First-principles data

compound  symmetry  theory  bulk modulus B [GPa]  experiment
K3GdI6  C2, monoclinic  r²SCAN+rVV10  8  -
LiSi2N3  Cmc21, orthorhombic  r²SCAN  169  -
Sc2AsSe  P63/mmc  r²SCAN+rVV10  92  -
YZrN2  R-3m, rhombohedral  r²SCAN+rVV10  220  -
CrTaO4  I41md, tetragonal  r²SCAN+rVV10  240  CrTaO4 (alloy, P42/mnm): bulk modulus 181 GPa
IrCu2Al7  P4/mnc  r²SCAN  131  -
Cd3Al2Ge3O12 garnet  -  r²SCAN  161  -
Fe2Rh5Ge  Pbam, orthorhombic  r²SCAN  226  -
Ni3Si  P63/mmc  r²SCAN  240  -
Nd3UO6Cl3  P63/m, hexagonal  r²SCAN+rVV10  101  -
ordered Mg0.5Zn0.5Se0.5S0.5  P3m1, trigonal  r²SCAN+rVV10  64  -
CaBi2Ta2O9  Cmc21  r²SCAN  83  -
Ti6C2O  C2/m, monoclinic  r²SCAN  174  -
NiP4O11  P21/c, monoclinic  r²SCAN+U  36  -
Ba3Sr4O7  Immm, orthorhombic  r²SCAN  82  -
ZrPdSn  F-43m  r²SCAN  129  -